compound; space group; case; functional; remark; result; experiment
monoclinic SrCr2F8; #12; -; PBE+U; -; "a 6.450 Å; b-axis lattice constant 10.47 Å; cell parameter along the c axis 3.870 Å; conventional-cell β 97.50 degrees"; -
monoclinic SnC3O8; #5; -; DFT (PBEsol); -; electron band mass 0.69 m0; -
rhombohedral WNi; #166; -; DFT (PBEsol); -; theoretical energy band gap 0.0 eV; -
orthorhombic SrNi5In; #62; -; DFT (PBE); -; enthalpy of formation -0.1 eV per atom; -
orthorhombic ordered Zr0.5Ti0.5Ge; #51; -; SCAN; doubtful: it includes the strain energy of another functional's geometry; enthalpy of formation -0.6 eV per atom; -
As6SSe4Te4; -; free-standing 2D crystal, same cell size and shape as Sb6SSe4Te4; DFT (LDA); doubtful: a control may not isolate what it is meant to, or may not be quite as described; electron affinity 4.7 eV; -
cubic BAs; F-43m; +3.38% shear strain between [110] and [001]; DFT (PBEsol); -; total (electronic + ionic) dielectric constant 10; -
rhombohedral Bi2RuScO6; #146; -; MACE-MPA-0 (machine-learned potential); -; lowest optical-branch frequency at the BZ center (negative for an imaginary mode) 63.11 1/cm; -
monoclinic ordered Ga1.5Al0.5O3; #8; (100) biaxial strain, ε = -0.5%; PBE+SOC; -; electron band mass 0.26 m0; -
tetragonal ordered AlP0.5As0.5; #115; sheared by +5.4% between the [100] and [001] axes; MS2; without LO-TO splitting; highest optical phonon frequency at Γ 436 1/cm; -
tetragonal Re2AgGa; #123; pressure: 4 GPa; DFT (r2SCAN); -; ΔV/V0 -1.757 %; -
LiV2O4 spinel; -; -; CHGNet 0.3.0 (machine-learned potential); -; V/N 11 Å³/atom; volume 10.00 Å³/atom (295 K, diffraction)